Computed values

In2SeS (P3m1), at 4.5 GPa by PBE+D3(BJ) → volume per atom 25 A^3/atom
TaRbF3 (#221) by MACE-MPA-0 (machine-learned potential) → volume per atom 15 A^3/atom
ordered AlSe0.5S0.5 (#156) by PET-OMat-S+D3(BJ) (machine-learned potential) → volume per atom 23 A^3/atom
VRbCl3 (#194), (0001)-plane biaxial strain: +2.25% by PBE → total magnetic moment per atom 0.6 μB per atom
NiLiO6Cl (#149), (11-20)-plane biaxial strain: +1% by PBE → effective mass of electrons 2.72 m_0
cubic SnSrO3, under uniaxial strain of +2% in the [111] direction by rigid-ion Morse (force field) → energy relative to the unstrained structure 3.684 meV per atom, uniaxial normal stress (compression negative) 4.382 GPa
Ge2Si3C3Sn2 (#160) by PBEsol → E_f 0.4 eV atom⁻¹
BiLa2FeO6 (#148), under uniaxial strain of +0.8% in the [1-100] direction by r2SCAN → total magnetic moment per atom 0.5 μB per atom
FeB-type HfSi (#62), (001)-plane biaxial strain: -2% by PBE → volume per atom 17 A^3/atom; vs lab value: unstrained HfSi (Pnma): volume = 16.97 Å³/atom (diffraction)
ordered ScTa0.5Nb0.5O4 (#3), under uniaxial strain of +1.2% in the [100] direction by LDA → volume per atom 11 A^3/atom
BaLu2Ta (P-6m2) by PBE → electronic DOS in a window of about ±0.2 eV centered on the Fermi energy 1.270 states/eV per atom, ⟨v_F⟩ 2.708 10⁵ m/s
Ir3Mo3Ge2Si (#174) by PBEsol → E_f -0.2 eV atom⁻¹
Sb2P2Se3Te3 (Pm), on the lattice of Sb2As2Se3Te3 by PBE+D3(BJ) → mean nearest-neighbor separation 2.606 Å, average P-site bond length (first coordination sphere) 2.551 Å
AlBAsSb (R3m) by PBE+D3(BJ) (remark: without LO-TO splitting) → highest-frequency Γ mode without LO–TO splitting 597 cm-1
GeSiN2O (#8), (001)-plane biaxial strain: -1% by PBE → energy relative to the unstrained structure 2.222 meV per atom, direction-averaged in-plane stress σ_ip (positive for tension) -2.710 GPa
Nb4Ta3N7 (#12) by PBE → volume per atom 11 A^3/atom